HfSc3Co2 (No. 42) by PBEsol (remark: without LO-TO splitting) -> ω_max(Γ) 239 cm⁻¹
SrCuGe (I41md) by HSEsol -> frequency of the lowest Γ-point optical mode (negative values denote imaginary frequencies) 88.68 cm⁻¹
BaNiBiO6 (No. 149), in the unit cell of BaPtBiO6 by TM -> magnetic moment 0.11 μB/atom
AlHfPd2 (P4/mmm) by MACE-MPA-0 (machine-learned potential) -> G_Hill 41.35 GPa, E_VRH 113.1 GPa, stiffness matrix element C11 167.7 GPa, stiffness matrix element C12 119.3 GPa, stiffness matrix element C13 132.7 GPa, stiffness matrix element C33 189.6 GPa
Cd3Hg2Se5 (I-4m2), -2% uniaxial strain along [100] by r²SCAN -> c 31.16 Å, mass density 6.499 g cm⁻³, ⟨dNN⟩ 2.656 Å, shortest Hg–neighbor distance in the first coordination shell 2.670 Å, distance from mercury to the furthest atom in its first coordination sphere 2.673 Å, average transverse strain 0.722 %
Sn3Te2Se (No. 155) by optB88-vdW -> density of states within about 0.2 eV of the Fermi energy 0.337 states/eV per atom
Ta4Mo3 (No. 191) by RPA@r2SCAN -> formation energy from the elements 0.01 eV atom⁻¹
La2SnPbO2 (P4mm) by r²SCAN -> atomic volume 23.9 Å³ per atom
AuPbAs (No. 156) by RPA@r2SCAN -> formation energy from the elements -0.02 eV atom⁻¹
YZrC2 (No. 123) by PBEsol (remark: doubtful) -> bulk resistivity at room temperature 11.7 uOhm cm
Ti3N4 (I-43d), on the lattice of Zr3N4 by HSE06 -> computed lowest direct band-gap energy E_dir 1.181 eV
Pt4NiAu (No. 123) by MACE-MPA-0 (machine-learned potential) -> stiffness matrix element C44 63.48 GPa, Voigt-Reuss-Hill Poisson ratio ν_VRH 0.379, longitudinal wave speed cL in a polycrystal 3.973 km s⁻¹, transverse acoustic velocity vT in polycrystalline form 1.754 km s⁻¹, θD^el 237.4 K
HfRuN (No. 129) by OFR2 -> formation energy from the elements -1.19 eV atom⁻¹
MgPb5SSe5 (No. 10), under biaxial strain of +1.5% in the (001) plane by PBEsol -> atomic volume 27.0 Å³ per atom
chalcopyrite ZnSiN2 by TASK -> harmonic average of the effective mass of holes over crystal directions 1.217 m0
Sr2TlInBr6 (No. 146) by vdW-DF-cx -> atomic volume 37.8 Å³ per atom
NaKSeO4 (No. 82) by SevenNet-0 (machine-learned potential) -> stiffness matrix element C44 6.11 GPa, Voigt-Reuss-Hill Poisson ratio ν_VRH 0.369, longitudinal wave speed cL in a polycrystal 3.727 km s⁻¹, transverse acoustic velocity vT in polycrystalline form 1.700 km s⁻¹, θD^el 205.9 K
LaAu4Sb (No. 216) by AM05 (remark: doubtful: the average over energy may be far from the value at the Fermi level itself, and can even change the other way) -> density of states within about 0.2 eV of the Fermi energy 0.292 states/eV per atom
TaNb2S6 (No. 8) by rVV10 -> density of states within about 0.4 eV of the Fermi energy 0.709 states/eV per atom, G_Hill 26.67 GPa, E_VRH 68.38 GPa, highest phonon frequency at q = 0 for the cell used in the calculation 376.3 cm⁻¹, ΔH_mix relative to TaS2 (R3m) and NbS2 (R3m) -0.998 meV/atom, Voigt-Reuss-Hill Poisson ratio ν_VRH 0.282
Nb3Cu2Al (No. 123) by PBEsol -> B0 172 GPa
CsKIn2O2 (No. 8) by HSE06 -> transverse acoustic velocity vT in polycrystalline form 1.598 km s⁻¹, θD^el 177.9 K
Y6CoO12 (No. 148) by optB88-vdW -> magnetic moment 0.16 μB/atom
NiAs-type NbS (P63/mmc) by r²SCAN -> atomic volume 15.6 Å³ per atom; vs experiment: volume = 15.42 Å³/atom (diffraction)
Cu2GaBSe4 (No. 82) by PBEsol -> harmonic average of the effective mass of holes over crystal directions 0.369 m0, G_Hill 38.93 GPa, E_VRH 101.1 GPa, stiffness matrix element C11 118.3 GPa, stiffness matrix element C12 65.23 GPa
K6Au2IBr3 (No. 5) by rev-vdW-DF2 (remark: doubtful: it includes the strain energy of another functional's geometry) -> formation energy from the elements -1.35 eV atom⁻¹
Ba3Ga3Ge2SbO14 (No. 150) by rVV10 -> computed energy band gap 3.08 eV
Rb2KTeH (No. 123) by HSE06 -> computed lowest direct band-gap energy E_dir 3.431 eV
CdInPSe (R3m) by PBEsol -> electron effective mass 0.04 m0
BaCaZnBiAs (No. 36) by MACE-MPA-0+D3(BJ) (machine-learned potential) -> G_Hill 21.15 GPa, E_VRH 53.74 GPa, highest phonon frequency at q = 0 for the cell used in the calculation 224.9 cm⁻¹, Voigt-Reuss-Hill Poisson ratio ν_VRH 0.270, longitudinal wave speed cL in a polycrystal 3.345 km s⁻¹, transverse acoustic velocity vT in polycrystalline form 1.876 km s⁻¹
V2MoIr (No. 123) by r2SCAN+SOC -> density of states within about 0.2 eV of the Fermi energy 1.034 states/eV per atom, Fermi-surface average of vF 3.097 10⁵ m/s
SnSi6C2Ge5 (No. 160) by optB88-vdW (remark: doubtful: it includes the strain energy of another functional's geometry) -> formation energy from the elements 0.27 eV atom⁻¹
CsCl-type MoAl by PBEsol -> density of states within about 0.2 eV of the Fermi energy 1.352 states/eV per atom, Fermi-surface average of vF 4.426 10⁵ m/s